Simulation summary

MoO3, sheet, +0.75% biaxial strain in its plane by PBE0@PBE → calculated direct band gap 4.958 eV
Hf1 S1 Se1, two-dimensional structure by HSE06 → calculated direct band gap 2.421 eV
theta-Al₂O₃ by HSE06@PBE → calculated direct band gap 6.580 eV [experiment: Al2O3 (hR10, R-3c): band gap = 8.7 eV (ceramic, >99% purity)]
alpha-AlAsO₄ by HSE06@PBE → calculated direct band gap 6.267 eV
Cu1 In1 O8 W2 (P2) by HSE06 → calculated direct band gap 1.518 eV
Cs2Nb2I3Br3 (Amm2), +1% biaxial strain in the (001) plane by PBE → calculated direct band gap 0.917 eV
ordered Zr₀.₅Ti₀.₅O₂ (Cmmm), (001) biaxial strain, ε = +1% by HSE03 → calculated direct band gap 3.514 eV [experiment: unstrained Zr0.5Ti0.5O2 (alloy, Pbcn): band gap = 3.65 eV (diffuse reflectance at room temperature)]
Mg6 S4 Se1 Te1 (P3m1) by PBEsol → calculated direct band gap 1.131 eV
Ge1 O8 Si1 Sn2 (Cmmm), +2.4% [001] uniaxial strain, lateral dimensions fixed by GW (G₀W₀@PBE) → calculated direct band gap 2.692 eV
GeTe (P63mc) by HSE03 → calculated direct band gap 1.524 eV
O1 Zn1 (F-43m), under uniaxial strain of +1.5% in the [111] direction by GW (G₀W₀@LDA) → calculated direct band gap 2.122 eV [experiment: unstrained O1 Zn1 (zinc blende, F-43m): band gap = 3.27 eV]
Ge1 Mg2 O6 Si1 (Cc), (010) biaxial strain, ε = +1.2% by HSE06@PBE → calculated direct band gap 5.360 eV
I3 Li6 N1 (I4/m) by HSE06@PBE → calculated direct band gap 3.732 eV
C1 Hf1 (P6₃mc) by PBE → calculated direct band gap 0.863 eV
GeSi3 (P21/m), at 4.5 GPa by HSE03 → calculated direct band gap 0.623 eV
BN, sheet, +2.4% uniaxial strain along a shortest lattice vector, other dimensions held by HSEsol → calculated direct band gap 5.976 eV
K1 Mg1 P1 (P4/nmm) by PW91 → calculated direct band gap 1.734 eV
ordered W₀.₅Mo₀.₅Te₂ (Cm) by HSE06@PBE → calculated direct band gap 1.388 eV
ordered MoS₀.₅Se₁.₅ (Pmn2₁), (001) biaxial strain, ε = -2.4% by r2SCAN+D3(BJ) → calculated direct band gap 1.248 eV
CuAlGeSe4 (I-4), +2% biaxial strain in the (100) plane, other dimensions held by GLLB-SC → calculated direct band gap 1.814 eV
Si2CO6 (C2) by PBEsol → calculated direct band gap 6.290 eV
CuAu-ordered Ga₀.₅Al₀.₅As (P-4m2) by GW (G₀W₀@PBE) → calculated direct band gap 1.945 eV
ordered Al₀.₅Ga₁.₅O₃ (Cm) by LDA → calculated direct band gap 2.976 eV [experiment: Al0.5Ga1.5O3 (alloy, monoclinic beta, C2/m): band gap = 5.15 eV (film, XPS energy loss onset)]
K1 Nb1 O3 (Pm) by GLLB-SC → calculated direct band gap 4.849 eV
Cs3AlO3 (P21/c), +4.5% shear strain between [100] and [010] by HSE06@PBE → calculated direct band gap 4.123 eV
Ge1 O6 Si2 (C2), +1.5% (100) biaxial strain, out-of-plane dimension fixed by r2SCAN → calculated direct band gap 5.205 eV
B2 Ga1 N3 (Imm2), (001) biaxial strain, ε = -0.8% by GW (G₀W₀@PBEsol) → calculated direct band gap 4.612 eV
Al2 Ge1 O7 Si1 (Cm) by WC → calculated direct band gap 3.443 eV
ordered Ge₀.₃₁₂₅Si₀.₆₈₇₅ (Pm), (001) biaxial strain, ε = -1% by PBE0@PBE → calculated direct band gap 1.635 eV
K2TaNbO6 (P4/mmm) by WC → calculated direct band gap 1.983 eV
Mg2SiO4 (Fd-3m) by HSE06@PBE → calculated direct band gap 7.065 eV [experiment: Mg2SiO4 (forsterite, Pnma): band gap = 7.8 eV]
ordered Ge₀.₁₂₅Si₀.₈₇₅ (P-43m), (001) biaxial strain, ε = -0.75% by HSE06@PBE → calculated direct band gap 0.890 eV